DFT results

1. B2FeNi [P21/m]: r²SCAN V/N 7.7 Å³ per atom
2. CrFeTe2 [P-3m1]: GGA-PBEsol V/N 18.5 Å³ per atom
3. MoNi4Ti [C2/m]: PET-OMat-S (machine-learned potential) V/N 12.3 Å³ per atom
4. ordered Ta0.5Nb0.5C [P4/mmm]: LAK V/N 11.4 Å³ per atom
5. orthorhombic SbZn [Pbca]: PET-OMat-S (machine-learned potential) V/N 25.2 Å³ per atom [lab value: volume = 24.41 Å³/atom (diffraction)]
6. MgS3TeZn3 [Amm2]: MACE-MPA-0 (machine-learned potential) V/N 23.1 Å³ per atom
7. CdMg3Te6Zn2 [P31m]: GGA-PBEsol V/N 31.6 Å³ per atom
8. K4P2Zn [R-3m]: GGA-PBEsol V/N 33.4 Å³ per atom [lab value: volume = 34.53 Å³/atom (diffraction)]
9. Pb2ZrTiO6 [P4mm]: GGA-PBE V/N 14.3 Å³ per atom
10. Zr2TiC3 [Immm]: GGA-PBE V/N 12.1 Å³ per atom
11. C2CrTi [R-3m]: GGA-PBE (remark: doubtful) V/N 9.2 Å³ per atom
12. Al9Rh2 [P21/c]: GGA-PBEsol V/N 15.9 Å³ per atom [lab value: volume = 16.11 Å³/atom (diffraction)]
13. AlBK2O6Zr [R3m]: MACE-MPA-0 (machine-learned potential) V/N 14.8 Å³ per atom
14. B2Co3Fe [Fmm2]: PET-OMat-S (machine-learned potential) V/N 8.8 Å³ per atom
15. HfTaO4 [R-3m]: SevenNet-l3i5 (machine-learned potential) V/N 10.7 Å³ per atom
16. ordered Mg0.75Zn0.25O [Pm-3m]: GGA-PBE V/N 9.7 Å³ per atom
17. ordered Ga0.5Al0.5As [Cm]: GFN1-xTB (tight binding) V/N 22.8 Å³ per atom
18. AlB3N4 [P-43m]: GGA-PBE V/N 7.1 Å³ per atom
19. ordered Hf0.5Zr0.5Se2 [P21/m]: PET-MAD-S 1.6+D3(BJ) (machine-learned potential) V/N 25.2 Å³ per atom
20. AuCo3 [Pm-3m]: EAM (force field) V/N 12.6 Å³ per atom
21. Hf2O8SiZr [Pmmm]: AM05 V/N 11.5 Å³ per atom
22. C2GePb3 [P3m1]: PBEsol+D3(BJ) V/N 22.2 Å³ per atom
23. AlZn [R-3m]: GGA-PBE V/N 15.8 Å³ per atom
24. IrPtSi2 [Pmn21]: rev-vdW-DF2 V/N 14.8 Å³ per atom